Relaxed structures from a DFT study of interstitial Al in Si3N4 (P63/m)

They can include metastable forms and reference structures, such as a clean host or a free molecule. Learned potentials proposed many of the starting structures, and made any amorphous part.

A periodic cell (AlN48Si36, charge +1), relaxed in r2SCAN with forces of up to 0.34 eV/Å left:
85
Lattice="3.8028 -6.5866 5.8122 -7.6055 0 5.8122 -3.8028 -6.5866 -5.8122" pbc="T T T"
N -2.816 -8.742 -2.179
N -6.245 -6.36 -2.166
N -2.461 -4.608 -2.169
N -1.039 -10.971 -0.73
Si -3.621 -9.26 -0.736
N -5.216 -8.57 -0.729
N -9.054 -6.779 -0.725
N -1.412 -6.787 -0.72
Si -6.268 -5.422 -0.721
Si -1.628 -5.068 -0.715
N -4.888 -4.385 -0.732
N -1.412 -2.044 -0.699
Si -0.246 -10.506 0.736
N -7.639 -8.752 0.739
N -0.049 -8.787 0.729
N -2.82 -8.738 0.726
Si -6.036 -8.095 0.724
Si -9.029 -7.721 0.73
Si -1.415 -7.731 0.725
N -6.216 -6.375 0.728
N -2.538 -4.665 0.707
Si -4.081 -3.901 0.719
N -3.834 -2.195 0.722
Si -2.251 -1.507 0.731
Si -2.452 -12.022 2.178
Si -5.391 -11.642 2.18
N -3.817 -10.957 2.172
N -1.05 -11.003 2.181
Si -3.621 -9.245 2.176
N -5.211 -8.563 2.171
N -9.054 -6.781 2.184
N -1.34 -6.746 2.182
Si -6.248 -5.44 2.186
Al 1.001 -5.42 2.176
Si -9.235 -5.063 2.188
Si -1.733 -5.024 2.181
N -7.635 -4.412 2.196
N -4.882 -4.378 2.184
N -0.25 -4.228 2.184
Si -7.399 -2.715 2.186
Si 0.125 -2.586 2.188
N -1.425 -1.853 2.191
N -6.264 -11.202 3.626
Si -0.256 -10.512 3.638
Si -7.832 -10.447 3.65
N -7.636 -8.754 3.622
N -0.048 -8.79 3.633
N -2.822 -8.725 3.626
Si -6.031 -8.107 3.622
Si -9.024 -7.723 3.634
Si -1.41 -7.73 3.636
N -6.184 -6.386 3.641
N 1.57 -6.442 3.62
Si -4.075 -3.89 3.641
N -6.621 -2.177 3.642
N -3.838 -2.187 3.648
Si -2.258 -1.489 3.645
Si -5.208 -1.145 3.638
Si 1.553 -8.204 3.667
N -2.534 -4.66 3.659
N -0.014 -4.408 5.046
Si -5.425 -11.643 5.093
N -3.838 -10.967 5.095
Si -3.613 -9.259 5.082
N -5.219 -8.61 5.068
N -1.414 -6.788 5.088
Si -6.207 -5.448 5.095
Si 1.394 -5.432 5.079
Si -1.624 -5.067 5.079
N -7.615 -4.433 5.13
N -4.867 -4.368 5.104
Si -7.409 -2.705 5.111
N -6.263 -11.19 6.544
N -2.818 -8.744 6.546
Si -6.056 -8.196 6.514
Si -1.394 -7.734 6.547
N 1.388 -6.371 6.519
N -2.458 -4.615 6.544
Si -4.033 -3.861 6.527
N -6.04 -6.444 6.554
N -6.62 -2.161 6.553
N -5.229 -8.639 7.995
N -1.355 -6.78 7.996
Si -4.374 -6.333 8.021
N -4.82 -4.464 7.998

A periodic cell (AlN48Si36, charge +2, atomic moments summing to 0.6 μB), relaxed in r2SCAN with forces of up to 0.13 eV/Å left:
85
Lattice="3.8028 -6.5866 5.8122 -7.6055 0 5.8122 -3.8028 -6.5866 -5.8122" pbc="T T T"
N -2.774 -8.778 -2.186
N -6.236 -6.388 -2.185
N -2.434 -4.586 -2.185
N -1.026 -10.996 -0.729
Si -3.595 -9.26 -0.732
N -5.183 -8.565 -0.729
N -9.029 -6.794 -0.729
N -1.415 -6.778 -0.73
Si -6.241 -5.435 -0.732
Si -1.606 -5.056 -0.732
N -4.846 -4.408 -0.729
N -1.389 -1.963 -0.729
Si -0.219 -10.494 0.732
N -7.621 -8.785 0.731
N -2.784 -8.759 0.717
N -0.005 -8.78 0.731
Si -6.023 -8.112 0.72
Si -8.999 -7.742 0.732
Si -1.388 -7.732 0.719
N -6.214 -6.389 0.717
N -2.445 -4.603 0.717
Si -4.033 -3.908 0.72
N -3.818 -2.186 0.733
Si -2.226 -1.515 0.732
Si -2.414 -12.022 2.179
Si -5.363 -11.596 2.151
N -3.788 -10.967 2.176
N -1.022 -11.006 2.176
Si -3.592 -9.244 2.167
N -5.196 -8.583 2.173
N -9.04 -6.791 2.176
N -1.394 -6.781 2.173
Si -6.23 -5.446 2.167
Si 1.303 -5.42 2.152
Si -9.224 -5.077 2.178
Si -1.62 -5.061 2.167
N -7.623 -4.415 2.176
N -4.855 -4.389 2.174
N -0.03 -4.37 2.175
Si -7.384 -2.735 2.151
Si 0.196 -2.653 2.178
N -1.381 -1.955 2.176
N -6.302 -11.279 3.613
Si -0.234 -10.509 3.633
Si -7.855 -10.43 3.648
N -7.61 -8.752 3.624
N -0.039 -8.787 3.625
N -2.805 -8.748 3.624
Si 1.537 -8.158 3.647
Si -6.01 -8.09 3.622
Si -9.004 -7.722 3.633
Si -1.412 -7.732 3.622
N -6.193 -6.376 3.624
N 1.488 -6.39 3.614
N -2.444 -4.627 3.624
Si -4.021 -3.93 3.622
N -3.794 -2.213 3.625
N -6.637 -2.084 3.612
Si -2.205 -1.521 3.633
Si -5.126 -1.163 3.649
Si -5.402 -11.655 5.095
N -3.822 -10.975 5.068
Si -3.608 -9.26 5.068
N -5.195 -8.565 5.078
N -1.411 -6.789 5.079
Si -6.235 -5.426 5.068
Si 1.37 -5.424 5.094
Si -1.601 -5.066 5.068
N -7.613 -4.382 5.068
N -4.839 -4.4 5.079
N -0.008 -4.395 5.069
Si -7.413 -2.674 5.094
N -6.239 -11.192 6.533
N -2.802 -8.759 6.529
Si -6.031 -8.101 6.518
Si -1.394 -7.745 6.517
N -6.205 -6.375 6.529
N 1.387 -6.379 6.534
N -2.438 -4.618 6.529
Si -4.02 -3.907 6.518
N -6.593 -2.181 6.533
N -5.138 -8.487 7.998
N -1.514 -6.778 7.999
N -4.798 -4.491 7.999
Al -3.803 -6.58 8.716
